First-principles data

| Formula | Space group | Functional | Remark | Result | observed |
|---|---|---|---|---|---|
| CdSn4Te5 | I4 | SevenNet-l3i5 (machine-learned potential) | - | lowest ω_opt(Γ) (< 0 if imaginary) 20.06 1/cm | - |
| Al1 Co1 Cu1 Ir1 | F-43m | PBEsol+DMFT | - | largest lasting magnetic moment of any d shell in the paramagnetic regime 0.697 μ_B; largest equal-time local magnetic moment of any d shell 1.521 μ_B; mass enhancement m*/m 1.739 | - |
| monoclinic Cu2GeS3 | Cc | M06-SX | - | calculated smallest direct gap 1.550 eV | band gap = 1.59 eV (exciton photoluminescence) |
| KO3 | P21 | MACE-MPA-0 (machine-learned potential) | doubtful: it relaxed to a cell whose proportions differ from the given one's by over 8% | G_VRH 5.66 GPa; Young's modulus (Voigt–Reuss–Hill average) 15.20 GPa; Poisson's ratio (Hill) 0.342; v_L (polycrystal) 3.467 km s⁻¹; transverse acoustic velocity v_T in polycrystalline form 1.698 km s⁻¹; Debye temperature (elastic) 215.0 K | - |